Computed values

## BaSrS$_2$O$_6$ [R$\bar{3}$]
AM05 results
theoretical direct gap E$_g$,dir: 4.732 eV

## PbZn$_3$SeTe$_3$ [Pmm2]
DFT (PBEsol) results
theoretical direct gap E$_g$,dir: 1.475 eV

## AgCuMgSnTe4 [I-4], -1% uniaxial strain along [001]
r2SCAN meta-GGA results
theoretical direct gap E$_g$,dir: 0.369 eV

## Cu$_2$In$_4$SbPTe$_4$ [C222]
r2SCAN meta-GGA results
theoretical direct gap E$_g$,dir: 0.217 eV

## Zn4SSeTe2 [P3m1, #156]
DFT-LDA results
theoretical direct gap E$_g$,dir: 0.307 eV

## MgZnO$_2$ [R3m], at 5 GPa
DD-RSH-CAM results
theoretical direct gap E$_g$,dir: 5.183 eV
experiment: MgZnO2 (alloy, P63mc): band gap 4.5 eV (film)

## MgZnTe2 [P-4m2], +2.4% uniaxial strain along [001], other dimensions held
TM results
theoretical direct gap E$_g$,dir: 1.804 eV

## SnGeSe$_4$ [C2/m], -1.5% equibiaxial strain in (100)
HSE06+D3(BJ) results
theoretical direct gap E$_g$,dir: 0.966 eV

## Sr3V2O8 [R-3m], -3.6% biaxial strain in the (0001) plane
DFT-LDA results
theoretical direct gap E$_g$,dir: 3.777 eV
experiment: unstrained Sr3V2O8 (rhombohedral, R-3m): optical gap 3.85 eV (fundamental absorption boundary, optical absorption)

## MgZrN$_2$ [I4$_1$/amd], -3% equibiaxial strain in (001)
HSE06 hybrid DFT results
theoretical direct gap E$_g$,dir: 1.736 eV

## cotunnite-type PbBr2 [Pnma], at 2 GPa
DD-r2SCANH results
theoretical direct gap E$_g$,dir: 4.596 eV
experiment: PbBr2 (Pnma) at ambient pressure: optical gap 3.93 eV (8 K, two-photon excitation spectroscopy)

## KAs$_4$O$_6$I [P6/mmm]
DD-RSH-CAM results
theoretical direct gap E$_g$,dir: 5.053 eV

## Al3GaInP5 [#44], biaxially strained by +1% in the (001) plane, cell otherwise fixed
rMS-RPBEl results
theoretical direct gap E$_g$,dir: 1.828 eV

## SrCa$_3$O$_4$ [Pm$\bar{3}$m]
RS-DDH results
theoretical direct gap E$_g$,dir: 6.033 eV

## KLiMg$_2$As$_2$ [P4mm]
HSE06 hybrid DFT results
theoretical direct gap E$_g$,dir: 1.856 eV

## IrSbTe [P213]
HSE06 hybrid DFT results
theoretical direct gap E$_g$,dir: 1.672 eV

## SnGeSi$_6$ [Pmm2], at 4 GPa
GFN1-xTB (tight binding) results
remark: doubtful: the gap is so narrow that the bands may be crossed or inverted
theoretical direct gap E$_g$,dir: 0.174 eV

## chalcopyrite CdGeP2 [I-42d], -1% biaxial strain in the (110) plane
r2SCAN+D3(BJ) results
theoretical direct gap E$_g$,dir: 1.305 eV
experiment: unstrained CdGeP2 (I-42d): band gap 1.8 eV (0 K)

## rock salt strontium sulfide [Fm$\bar{3}$m], uniaxial strain ε = +0.8% along [111]
r2SCAN meta-GGA results
theoretical direct gap E$_g$,dir: 3.372 eV
experiment: unstrained SrS (NaCl structure, Fm-3m): smallest direct gap 4.83 eV (2 K, at X)

## HfSnO4 [Cmmm], -0.75% biaxial strain in the (100) plane
DFT-LDA results
theoretical direct gap E$_g$,dir: 2.325 eV

## CdZn$_2$Se$_3$ [P31m]
HSE06 hybrid DFT results
theoretical direct gap E$_g$,dir: 1.998 eV

## GaAl$_3$P$_3$As [Amm2]
DFT (PBEsol) results
theoretical direct gap E$_g$,dir: 1.272 eV

## Cd$_3$Sc$_3$P$_3$SeS$_2$ [Cm]
HSE06 hybrid DFT results
theoretical direct gap E$_g$,dir: 3.004 eV

## Cd$_2$HgS$_2$Te [Imm2]
B1WC results
theoretical direct gap E$_g$,dir: 0.868 eV

## MgIn$_2$GeN$_4$ [I$\bar{4}$]
HSE06 hybrid DFT results
theoretical direct gap E$_g$,dir: 1.992 eV

## Sr$_2$SeTe [P4/mmm]
r2SCAN50 results
theoretical direct gap E$_g$,dir: 4.962 eV

## orthorhombic yttrium orthoaluminate, uniaxial strain ε = -1.2% along [100]
HSE06 hybrid DFT results
theoretical direct gap E$_g$,dir: 7.321 eV

## Cd$_3$ZnS$_2$Te$_2$ [P3m1], at 1.5 GPa
r2SCANh results
theoretical direct gap E$_g$,dir: 1.083 eV

## orthorhombic bismuth metasilicate [Cmc2$_1$], uniaxial strain ε = -1% along [100]
DFT-LDA results
theoretical direct gap E$_g$,dir: 2.658 eV

## PbH$_2$CdO$_2$Cl$_2$ [P3m1]
GW (G₀W₀@HSE06) results
theoretical direct gap E$_g$,dir: 5.319 eV

## Ca$_2$PtO$_4$ [Cmmm]
DFT (PBEsol) results
theoretical direct gap E$_g$,dir: 1.596 eV

## magnesium oxide (MgO) [P3m1]
HSE06 hybrid DFT results
theoretical direct gap E$_g$,dir: 5.219 eV
experiment: MgO (rock-salt, Fm-3m): band gap 7.8 eV (approximate)